Relaxed structures from a DFT study of Rh on Zr's site in ZrO2 (P21/c)

They can include metastable forms and reference structures, such as a clean host or a free molecule. Learned potentials proposed many of the starting structures, and made any amorphous part.

A periodic cell (O96RhZr47, charge -5), relaxed in r2SCAN:
144
Lattice="-4.2916 10.4506 -5.2504 -4.2916 -10.4506 -5.2504 -6.8758 0 10.5295" pbc="T T T"
Rh -7.586 1.262 -8.774
O -8.892 -1.485 -7.685
O -6.925 -4.397 -7.06
Zr -5.748 0.037 -6.958
Zr -10.27 -0.233 -6.757
Zr -8.078 -2.832 -6.363
Zr -8.133 2.364 -6.339
O -6.297 -1.836 -6.104
O -6.341 3.41 -6.071
O -7.403 0.489 -5.903
O -4.634 -9.102 -5.506
O -4.528 -3.969 -5.365
O -4.588 1.259 -5.359
O -4.542 6.447 -5.367
O -9.796 1.286 -5.274
O -9.226 -1.302 -5.098
O -7.35 -3.477 -4.41
O -7.37 7.01 -4.409
Zr -5.591 -2.375 -4.176
Zr -5.506 -7.668 -4.122
Zr -10.77 -2.386 -4.134
O -7.534 2.092 -4.081
Zr -5.653 2.82 -4.106
Zr -5.565 8.11 -4.142
Zr -8.447 0.273 -3.826
Zr -8.509 -5.011 -3.722
Zr -3.384 -5.002 -3.729
Zr -3.412 0.191 -3.745
Zr -3.383 5.43 -3.744
Zr -8.518 5.459 -3.726
O -6.763 -0.847 -3.456
O -6.718 4.502 -3.486
O -6.8 -6.102 -3.436
O -11.957 -0.881 -3.445
O -4.933 6.519 -2.755
O -10.119 -3.884 -2.735
O -4.95 -3.847 -2.738
O -4.977 1.329 -2.731
O -10.113 1.358 -2.713
O -5.148 -9.057 -2.551
O -4.484 -6.47 -2.506
O -9.634 -1.335 -2.502
O -4.485 -1.331 -2.477
O -4.477 3.845 -2.5
O -9.629 3.904 -2.499
O -12.882 0.926 -1.947
O -2.63 -4.36 -1.781
O -7.797 -4.345 -1.802
O -7.802 0.804 -1.769
O -2.644 0.863 -1.823
O -7.791 6.08 -1.779
Zr -6.05 -5.44 -1.533
Zr -11.201 -0.196 -1.518
Zr -6.057 -0.222 -1.505
Zr -6.022 5.028 -1.53
Zr -8.997 -2.826 -1.098
Zr -3.813 -2.821 -1.082
Zr -8.94 2.376 -1.12
Zr -3.774 2.379 -1.083
Zr -8.961 7.622 -1.084
O -7.2 3.468 -0.855
O -7.25 -6.945 -0.808
O -7.234 -1.77 -0.824
O -12.386 -1.734 -0.816
O -2.168 -1.684 -0.805
O -2.085 3.501 -0.802
O -7.263 8.704 -0.793
O -10.533 -3.979 -0.109
O -5.4 -3.943 -0.104
O -10.45 1.264 -0.116
O -5.379 1.272 -0.109
O -10.548 6.493 -0.098
O -5.383 6.488 -0.116
O -10.075 -6.502 0.13
O -4.935 -6.453 0.108
O -10.067 -1.265 0.113
O -4.932 -1.259 0.136
O -10.061 3.95 0.132
O -4.899 3.962 0.122
O -12.964 1.43 0.489
O -8.227 -8.679 0.803
O -13.365 -3.523 0.823
O -8.223 -3.48 0.829
O -3.05 1.738 0.836
O -8.189 1.75 0.83
O -8.228 6.954 0.837
Zr -6.466 -7.624 1.12
Zr -6.489 -2.396 1.109
Zr -11.679 2.808 1.105
Zr -6.48 2.829 1.097
Zr -11.665 -2.338 1.16
Zr -4.215 0.224 1.541
Zr -9.419 -5.001 1.551
Zr -9.436 0.204 1.558
Zr -9.418 5.435 1.551
O -7.679 -6.088 1.83
O -2.527 -0.87 1.821
O -7.652 -0.848 1.792
O -12.8 4.385 1.83
O -7.666 4.357 1.801
O -12.838 -0.965 1.881
O -11.003 -3.894 2.534
O -5.816 -3.873 2.518
O -11.001 1.342 2.541
O -5.82 1.352 2.506
O -10.982 6.578 2.538
O -10.485 -6.592 2.747
O -10.385 -1.366 2.708
O -5.349 -1.352 2.747
O -5.347 3.882 2.748
O -10.458 9.111 2.707
O -10.481 3.88 2.793
O -8.65 -4.31 3.447
O -8.638 0.884 3.447
O -3.527 0.834 3.476
O -8.652 6.079 3.456
Zr -6.936 -5.436 3.744
Zr -6.916 -0.219 3.72
Zr -6.934 4.997 3.744
Zr -12.051 -5.467 3.757
Zr -12.071 4.977 3.767
Zr -4.656 2.388 4.143
Zr -9.819 -8.137 4.214
Zr -9.886 -2.766 4.156
Zr -9.885 2.351 4.182
Zr -9.853 7.656 4.19
O -8.091 -1.733 4.439
O -8.113 3.465 4.447
O -8.144 -6.888 4.473
O -6.253 1.263 5.12
O -11.003 9.067 5.249
O -5.772 -1.274 5.349
O -10.892 -6.456 5.364
O -10.912 3.933 5.405
O -10.833 -1.345 5.487
O -9.06 -3.488 6.092
O -9.083 1.708 6.076
Zr -7.352 -2.391 6.362
Zr -7.343 2.815 6.366
Zr -5.098 0.226 6.747
O -8.521 -0.879 7.084
O -8.529 4.314 7.084
O -6.668 1.316 7.736
Zr -7.75 -0.236 9.015

A periodic cell (O48RhZr23, charge -5), relaxed in r2SCAN with forces of up to 0.23 eV/Å left:
72
Lattice="6.0144 -5.2253 -5.2696 6.0144 5.2253 -5.2696 3.4302 0 10.5104" pbc="T T T"
Rh 12.915 -0.033 -7.622
O 8.455 0.821 -7.054
Zr 10.333 -0.181 -6.81
Zr 7.343 2.428 -6.362
Zr 7.387 -2.908 -6.335
O 9.086 -1.729 -6.117
O 10.856 1.238 -5.273
O 6.161 3.853 -5.317
O 6.28 -1.262 -5.181
O 11.385 -1.35 -5.09
O 8.097 -3.454 -4.572
O 8.063 1.784 -4.442
Zr 9.723 -2.462 -4.19
Zr 9.832 2.867 -4.162
Zr 6.903 0.219 -3.759
Zr 12.045 0.195 -3.784
O 8.652 -0.85 -3.457
O 5.329 1.263 -2.818
O 10.474 1.36 -2.728
O 4.937 -3.65 -2.605
O 5.909 -1.332 -2.557
O 10.942 -1.337 -2.498
O 5.62 3.648 -2.534
O 8.148 -3.751 -1.953
O 2.571 0.85 -1.881
O 7.665 0.901 -1.85
O 12.804 0.865 -1.871
Zr 4.307 -0.251 -1.577
Zr 9.381 -0.221 -1.528
Zr 14.592 -0.2 -1.547
Zr 6.487 -2.939 -1.164
Zr 6.541 2.467 -1.11
O 3.083 -1.758 -0.864
O 8.436 3.276 -0.832
O 8.163 -1.576 -0.711
O 4.952 1.239 -0.17
O 10.082 1.216 -0.103
O 5.404 -1.288 0.079
O 10.563 -1.297 0.111
O 7.254 -3.512 0.792
O 7.27 1.733 0.827
O 12.363 1.744 0.776
Zr 8.987 -2.402 1.067
Zr 9.017 2.822 1.091
Zr 6.075 0.199 1.481
Zr 11.229 0.206 1.531
O 12.928 -0.855 1.738
O 7.796 -0.901 1.825
O 2.781 -0.844 1.771
O 7.804 4.346 1.757
O 9.669 -3.932 2.435
O 4.605 1.335 2.453
O 9.616 1.345 2.502
O 5.066 -1.35 2.725
O 10.105 -1.378 2.707
O 10.168 3.885 2.672
O 6.861 0.883 3.424
Zr 3.328 -0.205 3.648
Zr 8.558 -0.26 3.717
Zr 5.615 -2.835 4.137
Zr 5.626 2.378 4.109
O 7.325 -1.715 4.408
O 7.268 3.54 4.387
O 9.05 -3.853 4.957
O 9.193 1.228 5.109
O 4.098 1.273 5.13
O 4.592 -1.272 5.362
O 6.415 1.724 6.015
Zr 8.171 -2.468 6.32
Zr 8.129 2.851 6.27
Zr 5.243 0.202 6.731
O 6.972 -0.891 7.016

A periodic cell (O48RhZr23, charge -5), relaxed in r2SCAN with forces of up to 0.18 eV/Å left:
72
Lattice="6.0144 -5.2253 -5.2696 6.0144 5.2253 -5.2696 3.4302 0 10.5104" pbc="T T T"
O 8.436 0.771 -7.065
Zr 10.295 -0.189 -6.815
Zr 7.4 2.442 -6.379
Zr 7.324 -2.941 -6.24
O 9.043 -1.615 -5.994
O 10.972 1.21 -5.298
O 6.17 3.771 -5.259
O 6.248 -1.258 -5.104
O 11.458 -1.258 -5.107
O 8.255 -3.49 -4.482
O 8.104 1.729 -4.472
Zr 9.832 -2.32 -4.188
Zr 9.822 2.86 -4.169
Zr 4.683 -2.416 -4.064
Zr 6.878 0.227 -3.737
Zr 12.09 0.262 -3.686
O 8.616 -0.873 -3.382
O 5.362 1.301 -2.774
O 10.467 1.388 -2.733
O 5.144 -3.782 -2.597
O 5.831 -1.292 -2.493
O 10.964 -1.278 -2.498
O 5.647 3.764 -2.444
O 2.727 1.273 -2.122
O 12.795 0.936 -1.787
O 7.7 0.953 -1.837
O 7.709 -4.204 -1.623
Zr 4.042 -0.182 -1.485
Zr 9.377 -0.189 -1.508
Zr 14.671 -0.141 -1.446
Zr 6.407 -2.828 -1.119
Zr 6.451 2.407 -1.12
O 3.342 -2.087 -1.009
O 8.163 -1.633 -0.758
O 8.145 3.544 -0.747
O 4.923 1.31 -0.132
O 10.025 1.314 -0.121
O 10.529 -1.227 0.118
O 5.37 -1.218 0.155
Rh 1.627 -0.098 0.247
O 7.245 1.748 0.817
O 7.207 -3.401 0.907
O 12.294 1.817 0.866
Zr 8.955 -2.361 1.108
Zr 8.959 2.886 1.112
Zr 6.035 0.246 1.527
Zr 11.18 0.242 1.546
O 12.876 -0.876 1.784
O 7.769 -0.843 1.831
O 7.797 4.387 1.873
O 2.645 -1.027 1.975
O 9.634 -3.9 2.469
O 4.497 1.385 2.505
O 9.597 1.38 2.504
O 10.049 -1.362 2.739
O 10.17 3.895 2.657
O 5.037 -1.298 2.763
O 6.854 0.966 3.385
Zr 3.258 -0.17 3.687
Zr 8.544 -0.218 3.753
Zr 5.651 2.429 4.131
Zr 5.617 -2.768 4.173
O 7.246 -1.571 4.514
O 7.285 3.596 4.474
O 8.86 -3.677 5.036
O 9.198 1.23 5.134
O 4.066 1.353 5.145
O 4.465 -1.204 5.345
O 6.449 1.687 5.915
Zr 8.095 2.851 6.378
Zr 5.183 0.293 6.741
O 6.86 -0.841 7.111

A periodic cell (O48RhZr23, charge -4, atomic moments summing to 1 μB), relaxed in r2SCAN with forces of up to 0.17 eV/Å left:
72
Lattice="6.0144 -5.2253 -5.2696 6.0144 5.2253 -5.2696 3.4302 0 10.5104" pbc="T T T"
O 8.443 0.814 -7.052
Zr 10.275 -0.235 -6.788
Zr 7.318 2.411 -6.354
Zr 7.356 -2.924 -6.262
O 9.016 -1.672 -6.032
O 10.928 1.211 -5.307
O 6.171 3.851 -5.292
O 6.26 -1.244 -5.176
O 11.423 -1.3 -5.12
O 8.084 1.719 -4.455
Zr 9.829 -2.406 -4.192
Zr 9.813 2.847 -4.146
Zr 6.893 0.204 -3.752
Zr 12.059 0.228 -3.733
Rh 6.805 -4.001 -3.581
O 8.635 -0.902 -3.441
O 5.346 1.314 -2.793
O 10.458 1.339 -2.725
O 4.983 -3.779 -2.533
O 5.818 -1.254 -2.497
O 10.962 -1.343 -2.505
O 5.668 3.758 -2.434
O 2.553 0.91 -1.937
O 7.677 0.866 -1.83
O 12.79 0.851 -1.829
O 7.65 -4.41 -1.556
Zr 4.226 -0.223 -1.543
Zr 9.388 -0.241 -1.527
Zr 14.576 -0.248 -1.549
Zr 6.446 -2.848 -1.143
Zr 6.478 2.383 -1.137
O 3.055 -1.755 -0.83
O 8.208 -1.737 -0.814
O 8.221 3.421 -0.81
O 4.981 1.251 -0.159
O 10.038 1.251 -0.117
O 5.371 -1.272 0.106
O 10.534 -1.272 0.115
O 2.445 1.48 0.557
O 7.245 1.73 0.835
O 12.354 1.731 0.805
O 7.208 -3.44 0.891
Zr 8.975 -2.422 1.101
Zr 8.974 2.826 1.079
Zr 6.055 0.197 1.515
Zr 11.201 0.21 1.54
O 7.81 -0.857 1.783
O 12.894 -0.887 1.794
O 7.781 4.339 1.794
O 2.721 -0.972 1.892
O 9.647 -3.934 2.456
O 4.5 1.33 2.504
O 9.597 1.346 2.504
O 5.086 -1.369 2.739
O 10.093 -1.392 2.733
O 10.149 3.868 2.668
O 6.825 0.877 3.428
Zr 3.307 -0.249 3.662
Zr 8.552 -0.249 3.723
Zr 5.625 2.377 4.149
Zr 5.627 -2.84 4.158
O 7.333 -1.721 4.43
O 7.261 3.543 4.437
O 9.029 -3.892 4.96
O 9.177 1.236 5.124
O 4.066 1.281 5.134
O 4.515 -1.273 5.333
O 6.42 1.726 6.022
Zr 8.157 2.892 6.344
Zr 8.163 -2.45 6.362
Zr 5.221 0.221 6.73
O 6.932 -0.888 7.052

A periodic cell (O48RhZr23, charge -4, atomic moments summing to 1 μB), relaxed in r2SCAN with forces of up to 0.17 eV/Å left:
72
Lattice="6.0144 -5.2253 -5.2696 6.0144 5.2253 -5.2696 3.4302 0 10.5104" pbc="T T T"
O 8.404 0.788 -7.051
Zr 10.283 -0.213 -6.822
Zr 7.318 2.42 -6.374
Zr 7.362 -2.886 -6.344
O 9.055 -1.701 -6.108
O 10.936 1.216 -5.309
O 6.172 3.856 -5.312
O 6.284 -1.248 -5.201
O 11.432 -1.285 -5.149
O 8.325 -3.6 -4.652
O 8.074 1.747 -4.462
Zr 9.822 -2.398 -4.219
Zr 9.809 2.859 -4.167
Zr 6.892 0.21 -3.773
Zr 12.059 0.236 -3.749
Rh 6.685 -4.062 -3.517
O 8.643 -0.876 -3.477
O 5.337 1.321 -2.805
O 10.457 1.353 -2.739
O 4.861 -3.693 -2.491
O 10.963 -1.331 -2.532
O 5.834 -1.237 -2.527
O 5.676 3.759 -2.463
O 2.542 0.897 -1.92
O 7.668 0.872 -1.846
O 12.794 0.858 -1.838
Zr 4.236 -0.228 -1.571
Zr 9.386 -0.225 -1.553
Zr 14.586 -0.231 -1.564
O 7.662 -4.394 -1.548
Zr 6.435 -2.836 -1.16
Zr 6.465 2.391 -1.153
O 3.056 -1.757 -0.856
O 8.205 -1.723 -0.839
O 8.223 3.419 -0.847
O 4.946 1.257 -0.17
O 10.036 1.264 -0.138
O 5.371 -1.26 0.081
O 10.536 -1.255 0.087
O 7.229 1.747 0.817
O 12.348 1.751 0.784
O 7.206 -3.421 0.884
Zr 8.966 -2.409 1.066
Zr 8.967 2.838 1.055
Zr 6.047 0.208 1.5
Zr 11.198 0.227 1.517
O 2.746 -0.921 1.845
O 7.812 -0.835 1.759
O 12.911 -0.847 1.752
O 7.789 4.359 1.768
O 9.654 -3.913 2.43
O 4.499 1.346 2.484
O 9.586 1.363 2.48
O 10.15 3.881 2.647
O 5.09 -1.361 2.717
O 10.093 -1.382 2.7
O 6.818 0.879 3.421
Zr 3.303 -0.233 3.642
Zr 8.551 -0.234 3.702
Zr 5.627 -2.829 4.134
Zr 5.623 2.393 4.13
O 7.345 -1.718 4.401
O 7.27 3.545 4.407
O 9.071 -3.879 4.941
O 9.17 1.24 5.112
O 4.068 1.293 5.112
O 4.515 -1.26 5.314
O 6.406 1.754 6.023
Zr 8.164 -2.441 6.339
Zr 8.157 2.9 6.325
Zr 5.22 0.227 6.709
O 6.936 -0.864 7.023

A periodic cell (O48RhZr23, charge +5, net moment 2 μB), relaxed in HSE06 with forces of up to 0.18 eV/Å left:
72
Lattice="6.0144 -5.2253 -5.2696 6.0144 5.2253 -5.2696 3.4302 0 10.5104" pbc="T T T"
O 11.205 0.985 -8.315
O 8.606 0.93 -7.13
Zr 10.182 -0.29 -6.703
Zr 7.423 2.365 -6.407
O 9.05 -1.766 -5.885
O 10.965 1.33 -5.479
O 6.243 -1.184 -5.207
O 11.421 -1.234 -5.124
O 6.17 4.177 -4.923
O 7.112 -3.839 -4.693
O 8.182 1.671 -4.498
Zr 9.89 2.737 -4.232
Zr 10.024 -2.317 -4.091
Zr 6.979 0.191 -3.755
Zr 12.167 0.254 -3.784
O 8.638 -1.023 -3.378
O 10.582 1.315 -2.811
O 5.399 1.259 -2.749
O 5.769 -1.472 -2.549
O 11.063 -1.325 -2.529
O 5.843 3.789 -2.42
O 7.506 -4.344 -1.996
O 7.76 0.88 -1.88
O 2.586 0.999 -1.858
O 12.948 0.997 -1.929
Zr 9.484 -0.193 -1.556
Zr 14.521 -0.233 -1.611
Zr 4.219 -0.19 -1.53
Zr 6.572 2.284 -1.073
Zr 6.555 -2.632 -0.999
O 8.252 -1.664 -0.774
O 8.193 3.567 -0.837
O 2.999 -1.62 -0.676
O 10.147 1.31 -0.169
O 4.921 1.282 -0.079
O 5.413 -1.262 0.109
O 10.582 -1.247 0.088
O 7.356 -3.548 0.694
O 12.529 1.656 0.687
O 7.311 1.682 0.768
Zr 9.009 -2.348 1.088
Zr 9.007 2.816 1.086
Zr 6.07 0.226 1.548
Zr 11.266 0.243 1.46
O 2.41 -0.898 1.841
Rh 0.755 -0.096 1.824
O 7.799 4.299 1.844
O 7.733 -0.936 1.867
O 12.91 -1.005 1.959
O 9.674 -3.842 2.46
O 4.417 1.342 2.516
O 9.71 1.344 2.45
O 4.82 -1.327 2.709
O 10.122 -1.264 2.672
O 10.111 3.897 2.805
O 6.831 0.961 3.372
Zr 8.544 -0.14 3.692
Zr 3.454 -0.196 3.816
Zr 10.822 -2.696 3.933
Zr 5.662 -2.811 4.116
Zr 5.661 2.418 4.169
O 7.295 -1.591 4.493
O 7.396 3.54 4.525
O 9.339 -3.768 5.045
O 4.082 1.282 5.125
O 9.261 1.387 5.105
O 4.528 -1.258 5.38
O 6.409 1.678 6.025
Zr 8.058 -2.26 6.283
Zr 8.062 2.725 6.386
Zr 5.18 0.218 6.8
O 6.847 -0.928 7.163

A periodic cell (O48RhZr23, charge -4, net moment 1 μB), relaxed in HSE06 with forces of up to 0.16 eV/Å left:
72
Lattice="6.0144 -5.2253 -5.2696 6.0144 5.2253 -5.2696 3.4302 0 10.5104" pbc="T T T"
O 8.504 0.864 -7.092
Zr 10.315 -0.2 -6.828
Zr 7.377 -2.868 -6.384
Zr 7.337 2.446 -6.365
O 9.084 -1.693 -6.151
O 10.864 1.287 -5.348
O 6.157 3.866 -5.296
O 11.391 -1.275 -5.173
O 6.268 -1.249 -5.18
O 8.158 -3.363 -4.583
O 8.062 1.807 -4.417
Zr 9.818 -2.367 -4.221
Zr 12.19 0.281 -3.872
Zr 6.916 0.209 -3.768
O 8.675 -0.814 -3.491
Rh 7.145 -4.67 -3.271
O 5.357 1.304 -2.806
O 10.473 1.361 -2.754
O 5.211 -3.808 -2.652
O 5.856 -1.343 -2.572
O 10.979 -1.316 -2.547
O 5.711 3.759 -2.478
O 12.796 0.839 -1.856
O 2.556 0.865 -1.892
O 7.638 0.785 -1.799
Zr 4.269 -0.252 -1.592
Zr 9.434 -0.213 -1.577
Zr 14.571 -0.207 -1.546
Zr 6.491 -2.904 -1.082
Zr 6.478 2.375 -1.138
O 8.275 -1.86 -0.896
O 8.303 3.313 -0.945
O 3.077 -1.75 -0.845
O 7.331 -4.726 -0.613
O 4.923 1.254 -0.164
O 10.082 1.262 -0.146
O 5.4 -1.246 0.043
O 10.535 -1.239 0.086
O 12.408 1.748 0.757
O 7.205 1.807 0.811
Zr 8.996 2.833 1.04
O 7.072 -3.103 1.126
Zr 8.954 -2.375 1.091
Zr 3.831 -2.341 1.121
Zr 6.022 0.223 1.517
Zr 11.233 0.249 1.502
O 7.874 -0.695 1.715
O 12.926 -0.854 1.757
O 2.788 -0.777 1.76
O 7.841 4.367 1.771
O 9.67 -3.894 2.413
O 4.487 1.389 2.481
O 9.65 1.389 2.473
O 5.049 -1.334 2.702
O 10.09 -1.347 2.708
O 10.149 3.901 2.695
O 6.815 0.901 3.406
Zr 8.54 -0.202 3.687
Zr 3.036 -0.094 3.662
Zr 5.623 -2.804 4.089
Zr 5.6 2.402 4.124
O 7.352 -1.702 4.373
O 7.282 3.53 4.413
O 9.094 -3.828 4.935
O 9.209 1.244 5.095
O 4.048 1.299 5.103
O 4.544 -1.291 5.381
O 6.396 1.731 6.013
Zr 8.196 -2.46 6.312
Zr 8.144 2.886 6.306
Zr 5.215 0.203 6.709
O 6.955 -0.904 7.016

A periodic cell (O48RhZr23, charge -5), relaxed in HSE06 with forces of up to 0.17 eV/Å left:
72
Lattice="6.0144 -5.2253 -5.2696 6.0144 5.2253 -5.2696 3.4302 0 10.5104" pbc="T T T"
O 8.459 0.804 -7.073
Zr 10.325 -0.211 -6.814
Zr 7.363 -2.878 -6.422
Zr 7.345 2.419 -6.368
O 9.075 -1.721 -6.128
O 10.892 1.222 -5.315
O 6.166 3.836 -5.315
O 6.291 -1.274 -5.17
O 11.396 -1.316 -5.118
O 8.155 -3.502 -4.695
O 8.087 1.747 -4.465
Zr 4.774 -2.496 -4.161
Zr 9.738 -2.448 -4.178
Zr 9.864 2.839 -4.164
Zr 6.918 0.205 -3.763
Zr 12.105 0.232 -3.809
O 8.674 -0.83 -3.476
Rh 7.589 -4.152 -2.945
O 5.363 1.308 -2.807
O 10.492 1.345 -2.735
O 5.015 -3.758 -2.603
O 5.84 -1.296 -2.558
O 10.97 -1.324 -2.502
O 5.676 3.743 -2.457
O 2.566 0.864 -1.927
O 7.657 0.831 -1.826
O 12.797 0.818 -1.831
Zr 4.269 -0.25 -1.586
Zr 9.419 -0.224 -1.549
Zr 14.592 -0.211 -1.544
Zr 6.491 -2.868 -1.097
Zr 6.477 2.399 -1.126
O 7.332 -4.727 -0.986
O 3.087 -1.775 -0.874
O 8.306 3.319 -0.889
O 8.233 -1.715 -0.776
O 4.933 1.247 -0.176
O 10.082 1.25 -0.133
O 10.562 -1.259 0.102
O 5.377 -1.238 0.077
O 12.392 1.742 0.771
O 7.244 1.762 0.814
Zr 8.998 2.838 1.042
O 7.145 -3.266 1.052
Zr 8.97 -2.385 1.083
Zr 6.078 0.206 1.504
Zr 11.232 0.232 1.515
O 2.765 -0.973 1.795
O 12.921 -0.867 1.753
O 7.868 -0.773 1.777
O 7.827 4.376 1.754
O 9.683 -3.911 2.414
O 4.648 1.361 2.457
O 9.638 1.377 2.479
O 5.083 -1.351 2.727
O 10.099 -1.363 2.703
O 10.151 3.894 2.68
O 6.869 0.881 3.443
Zr 3.223 -0.168 3.599
Zr 8.557 -0.231 3.719
Zr 5.645 -2.826 4.117
Zr 5.641 2.393 4.127
O 7.364 -1.73 4.39
O 7.3 3.528 4.406
O 9.092 -3.841 4.934
O 9.209 1.226 5.112
O 4.075 1.296 5.092
O 4.569 -1.297 5.376
O 6.418 1.736 6.02
Zr 8.167 2.891 6.324
Zr 5.244 0.198 6.701
O 6.96 -0.906 7.002

A periodic cell (O48RhZr23, charge +5, net moment 2 μB), relaxed in DD-RSH-CAM with forces of up to 0.19 eV/Å left:
72
Lattice="6.0144 -5.2253 -5.2696 6.0144 5.2253 -5.2696 3.4302 0 10.5104" pbc="T T T"
O 11.156 1.021 -8.313
O 8.605 0.905 -7.142
Zr 10.179 -0.321 -6.701
Zr 7.441 2.34 -6.433
O 9.037 -1.776 -5.866
O 10.983 1.33 -5.497
O 6.223 -1.165 -5.198
O 11.408 -1.234 -5.105
O 6.138 4.197 -4.875
O 7.093 -3.835 -4.715
O 8.2 1.649 -4.529
Zr 9.888 2.718 -4.242
Zr 10.027 -2.315 -4.084
Zr 6.993 0.195 -3.764
Zr 12.171 0.252 -3.792
O 8.634 -1.033 -3.362
O 5.414 1.242 -2.76
O 10.596 1.311 -2.827
O 5.752 -1.488 -2.537
O 11.05 -1.329 -2.515
O 5.809 3.786 -2.395
O 7.496 -4.329 -1.994
O 7.774 0.902 -1.904
O 2.598 1.008 -1.878
O 12.951 0.992 -1.949
Zr 9.481 -0.19 -1.558
Zr 14.522 -0.232 -1.633
Zr 4.211 -0.19 -1.535
Zr 6.577 2.29 -1.086
Zr 6.547 -2.586 -0.966
O 8.196 3.583 -0.839
O 3.001 -1.622 -0.671
O 8.244 -1.635 -0.746
O 10.153 1.306 -0.187
O 4.942 1.285 -0.093
O 5.4 -1.258 0.124
O 10.578 -1.253 0.098
O 7.361 -3.551 0.684
O 7.323 1.679 0.746
O 12.52 1.663 0.679
Zr 9.014 -2.348 1.097
Zr 9.009 2.807 1.079
Zr 6.083 0.24 1.545
Zr 11.281 0.23 1.458
O 7.795 4.291 1.847
O 2.398 -0.914 1.892
O 7.733 -0.935 1.876
Rh 0.714 -0.053 1.852
O 12.893 -1.025 1.972
O 9.692 -3.85 2.448
O 9.727 1.339 2.431
O 4.428 1.334 2.509
O 4.828 -1.335 2.717
O 10.106 -1.28 2.685
O 10.107 3.892 2.81
O 6.843 0.981 3.354
Zr 8.542 -0.137 3.688
Zr 3.491 -0.216 3.825
Zr 10.817 -2.714 3.944
Zr 5.677 -2.823 4.112
Zr 5.677 2.425 4.175
O 7.29 -1.585 4.491
O 7.409 3.565 4.552
O 9.316 -3.76 5.033
O 4.1 1.284 5.113
O 9.277 1.408 5.093
O 4.523 -1.259 5.382
O 6.422 1.662 6.009
Zr 8.058 -2.255 6.275
Zr 8.053 2.716 6.41
Zr 5.191 0.218 6.793
O 6.848 -0.928 7.166

A periodic cell (O48RhZr23, charge -4, net moment 1 μB), relaxed in DD-RSH-CAM with forces of up to 0.13 eV/Å left:
72
Lattice="6.0144 -5.2253 -5.2696 6.0144 5.2253 -5.2696 3.4302 0 10.5104" pbc="T T T"
O 8.519 0.894 -7.123
Zr 10.309 -0.199 -6.83
Zr 7.383 -2.865 -6.385
Zr 7.341 2.445 -6.366
O 9.065 -1.65 -6.124
O 10.89 1.288 -5.356
O 6.131 3.846 -5.3
O 6.251 -1.253 -5.16
O 11.385 -1.27 -5.161
O 8.188 -3.377 -4.62
O 8.081 1.774 -4.451
Zr 9.817 -2.356 -4.223
Zr 9.846 2.874 -4.151
Zr 12.199 0.285 -3.873
Zr 6.922 0.212 -3.767
O 8.66 -0.841 -3.465
Rh 7.157 -4.667 -3.287
O 5.372 1.295 -2.82
O 10.494 1.356 -2.767
O 5.215 -3.795 -2.647
O 5.841 -1.334 -2.56
O 10.958 -1.317 -2.527
O 5.678 3.745 -2.46
O 2.569 0.892 -1.918
O 12.81 0.857 -1.879
O 7.657 0.819 -1.831
Zr 4.262 -0.256 -1.593
Zr 9.43 -0.213 -1.577
Zr 14.563 -0.209 -1.546
Zr 6.501 -2.897 -1.078
Zr 6.482 2.37 -1.139
O 8.263 -1.824 -0.866
O 8.29 3.333 -0.914
O 3.062 -1.724 -0.822
O 7.341 -4.717 -0.641
O 4.938 1.255 -0.179
O 10.1 1.269 -0.162
O 5.377 -1.246 0.059
O 10.521 -1.237 0.101
O 12.423 1.723 0.733
O 7.219 1.772 0.786
Zr 8.985 2.83 1.041
O 7.081 -3.121 1.103
Zr 8.95 -2.365 1.095
Zr 6.029 0.225 1.518
Zr 11.236 0.257 1.498
O 7.856 -0.722 1.748
O 12.911 -0.87 1.775
O 2.79 -0.824 1.805
O 7.828 4.349 1.785
O 9.687 -3.894 2.395
O 4.503 1.386 2.464
O 9.662 1.388 2.458
O 5.054 -1.341 2.713
O 10.076 -1.341 2.721
O 10.129 3.906 2.706
O 6.825 0.926 3.386
Zr 8.532 -0.209 3.69
Zr 3.037 -0.103 3.671
Zr 5.635 -2.809 4.087
Zr 5.602 2.4 4.119
O 7.338 -1.679 4.403
O 7.257 3.557 4.441
O 9.1 -3.816 4.914
O 9.226 1.238 5.078
O 4.061 1.301 5.088
O 4.531 -1.296 5.399
O 6.411 1.707 5.985
Zr 8.187 -2.457 6.317
Zr 8.134 2.885 6.31
Zr 5.219 0.206 6.71
O 6.935 -0.928 7.044
